Zr2MoTiSi4 in Pm by LDA → N(E) within ~0.2 eV of E_F 0.587 states/eV per atom
Cd₂ZnSe₂Te in Imm2 by TASK → calculated band gap E_g 1.8 eV
Be₂Sn₂P₃Bi in C2 by LAK → electron effective mass 0.49 m0
wolframite-type MgMoO₄, at 2 gigapascals by PBEsol → lowest ω_opt(Γ) (< 0 if imaginary) 115.2 1/cm, average ε_∞ 4.895, directionally averaged long-wavelength refractive index 2.212; vs lab value: MgMoO4 (C2/m) at ambient pressure: refractive index = 1.83 (powder, at 589 nm, middle principal value, grain immersion in white light)
MoP in I41md by HSE06 → calculated band gap E_g 0.0 eV; vs lab value: MoP (P-6m2): band gap = 0 eV (a metal, no gap)
Zr2RuIn in P4/mmm by optB86b-vdW → N(E) within ~0.2 eV of E_F 0.829 states/eV per atom
Sr₂AlO₃H in I4mm, +1.5% (110) biaxial strain by SevenNet-0 (machine-learned potential) → strain energy per atom 3.400 meV per atom, avg. in-plane stress (+ = tension) 2.640 GPa
MgZn₃S₄ in P-43m by r²SCAN → calculated band gap E_g 3.0 eV; vs lab value: Zn0.75Mg0.25S (alloy, P63mc): band gap = 3.95 eV (film, 300 K, optical transmission)
La₂RhNiB₂N₂ in P-4m2 by LDA → N(E) within ~0.2 eV of E_F 0.277 states/eV per atom
Sc2InAlN4 in R3m by PBEsol → average volume per atom 11 Å^3/atom
SrPb₃O₄ in I4mm by r²SCAN (remark: without LO-TO splitting) → top zone-centre optical mode 484 1/cm
La₂Au in Fm-3m by r²SCAN → N(E) within ~0.2 eV of E_F 1.575 states/eV per atom, unscreened plasma energy averaged over polarisation directions 4.500 eV, directionally averaged resistivity–mean free path product 10.34 10⁻¹⁶ Ω m²
RuSi₂ in I4/mcm, keeping the CoSi₂ lattice by PET-OMat-S (machine-learned potential) (remark: without LO-TO splitting) → top zone-centre optical mode 513 1/cm
TiVNb₆ in P4/mmm by PBEsol → lowest ω_opt(Γ) (< 0 if imaginary) 103.8 1/cm
Mo₂BC in Amm2 by WC → calculated band gap E_g 0.0 eV; vs lab value: MoC0.5B0.5 (alloy, orthorhombic, Cmcm): band gap = 0 eV (a metal, no gap)
AlBN₂ in Pmc2₁, +1% (001) biaxial strain by r²SCAN → length of lattice vector a 2.853 Å, b 5.053 Å, c lattice constant 4.530 Å, density ρ 3.346 g/cm^3, average distance from each atom to its closest neighbor 1.667 Å, shortest bond length from B to its first coordination sphere 1.560 Å
In3Al3Sb2As4 in P3m1 by r²SCAN → average volume per atom 28 Å^3/atom
ZrPt₂S₅Se in P3m1 by r²SCAN+D3(BJ) (remark: without LO-TO splitting) → top zone-centre optical mode 346 1/cm
K₂HOCl in P2₁/m by PBEsol (remark: doubtful) → hole effective mass m_h* harmonically averaged over directions 3.028 m0
LuSbO2 in C2/m by r²SCAN → N(E) within ~0.4 eV of E_F 0.177 states/eV per atom, highest Gamma-point phonon wavenumber of the calculated cell 575.2 1/cm
CdSiP2 in I-42d, +1.5% uniaxial strain along [100] by HSE06 → calculated direct band gap 1.958 eV, strain energy per atom 1.274 meV per atom, uniaxial stress (tension positive) 1.297 GPa; vs lab value: unstrained CdSiP2 (I-42d): smallest direct gap = 2.65 eV (298 K)
Hf₂ZrS₂Te₄ in C2/m by rVV10 → formation energy from the elements -1.1 eV atom⁻¹
CaHfGa in P4/nmm by PET-MAD-S 1.6 (machine-learned potential) → elastic tensor component C44 32.68 GPa, Hill-averaged Poisson ratio 0.264, longitudinal sound velocity v_l (polycrystalline) 3.854 km/s, shear sound speed (polycrystalline) 2.184 km/s, Debye temperature derived from elastic moduli 247.4 K
KTlBa₂Br₆ in R3, keeping the KTlPb₂Br₆ lattice by r²SCAN → lowest ω_opt(Γ) (< 0 if imaginary) 24.77 1/cm
Sr₂ZnO₂Br₂ in C2/m by HLE16 → hole effective mass m_h* harmonically averaged over directions 2.535 m0
MgGeN₂ in I-42d by PBEsol → hole effective mass m_h* harmonically averaged over directions 0.535 m0, VRH shear modulus G 79.39 GPa, VRH Young's modulus 203.8 GPa, elastic tensor component C11 246.7 GPa, elastic tensor component C12 101.9 GPa, elastic tensor component C13 137.0 GPa
InGaI₆ in C2 by SCAN → electron effective mass 0.92 m0
Mg₂In in P-62m, keeping the Mg₂Ge lattice by optB88-vdW → N(E) within ~0.2 eV of E_F 0.481 states/eV per atom
MgCd₄S₅ in I-4 by HSE06 → formation energy from the elements -0.9 eV atom⁻¹
In₅GaP₄Sb₂ in C222, uniaxial strain ε = +0.5% along [010] by B1WC → calculated band gap E_g 0.6 eV
Sr₂RuGa in R3m, -0.75% (0001) biaxial strain by PBEsol → average volume per atom 31 Å^3/atom
Ra₂YMoO₆ in Fm-3m, -1.5% (001) biaxial strain by PET-MAD-S 1.6 (machine-learned potential) → average volume per atom 15 Å^3/atom